Simulation summary

## CsHgSe (Cmcm)
PBEsol results
cell volume per atom: 36 Å^3/atom

## Cu2SbBr (#166)
PBE results
cell volume per atom: 20 Å^3/atom

## Gd2Mo2O7 (#227), ε_[001] = -0.5%, uniaxial
PET-OMat-S (machine-learned potential) results
cell volume per atom: 13 Å^3/atom

## RhIrO4 (#31), ε_[100] = +2.25%, uniaxial
MACE-MPA-0 (machine-learned potential) results
cell volume per atom: 11 Å^3/atom

## NbTi2Mo3N6 (#156), P = 7.5 GPa
PBE results
cell volume per atom: 10 Å^3/atom

## AlAsS4 (Cmmm)
SevenNet-0 (machine-learned potential) results
remark: doubtful: it relaxed to a cell whose proportions differ from the given one's by over 8%
cell volume per atom: 21 Å^3/atom

## MnFeNi2 (#44), (100) plane strained biaxially by +0.5%
PBEsol results
cell volume per atom: 11 Å^3/atom

## SrTl (#221), (001) plane strained biaxially by +2.4%
MACE-MPA-0 (machine-learned potential) results
cell volume per atom: 36 Å^3/atom
expt.: unstrained SrTl (Pm-3m): volume 32.92 Å³/atom (diffraction)

## BaSrTi2O6 (#6), (001) plane strained biaxially by -1.2%
CHGNet 0.3.0 (machine-learned potential) results
cell volume per atom: 13 Å^3/atom

## Zn2STe (#160)
PBE results
cell volume per atom: 25 Å^3/atom

## PtNiGeSi (#6), P = 10 GPa
WC results
cell volume per atom: 14 Å^3/atom

## Zn2BiNbN4 (#6), (010) plane strained biaxially by -1.5%
PET-OMAD-S (machine-learned potential) results
cell volume per atom: 13 Å^3/atom